Simulation summary

1. Tl2Ni2O7 in C2: r2SCAN+U theoretical minimum direct band gap 1.48 eV
2. yttrium palladium oxide (Y2Pd2O7) in Fd-3m: DFT-r2SCAN theoretical minimum direct band gap 1.73 eV
3. potassium sodium mercury antimonide (K2Na2HgSb2) in P42/mbc: DFT-r2SCAN theoretical minimum direct band gap 0.09 eV
4. CdGeN2 (cadmium germanium nitride) in I-42d: DFT-HSE06 theoretical minimum direct band gap 2.05 eV, theoretical band gap in the presence of spin-orbit coupling 2.05 eV, D_calc 6.81 g/cm^3, energy relative to competing phases 72 meV atom⁻¹
5. copper niobium oxide (CuNb3O8) in Ibam: DFT-HSE06 theoretical minimum direct band gap 1.95 eV; vs experiment: CuNb3O8 (P21/c): smallest direct gap = 1.45 eV (powder, optical absorption edge)
6. Ni2 O8 Te3 in C2/c: DFT-HSE06 theoretical minimum direct band gap 4.40 eV
7. B2 Be1 S4 in I-4: DFT-PBEsol theoretical minimum direct band gap 2.18 eV
8. As1 Au1 I1 in P-1: DFT-HSE06 theoretical minimum direct band gap 1.62 eV
9. Bi3 Ge3 La1 S9 Se3 in R3c: DFT-HSE06 theoretical minimum direct band gap 2.11 eV
10. mercury telluride (HgTe2) in P3221: DFT-HSE06 theoretical minimum direct band gap 1.43 eV
11. TlLa2NbMo2O12 in P-1: DFT-r2SCAN theoretical minimum direct band gap 3.12 eV
12. Al1 C1 N1 Si1 in P3m1: DFT-HSE06 theoretical minimum direct band gap 5.36 eV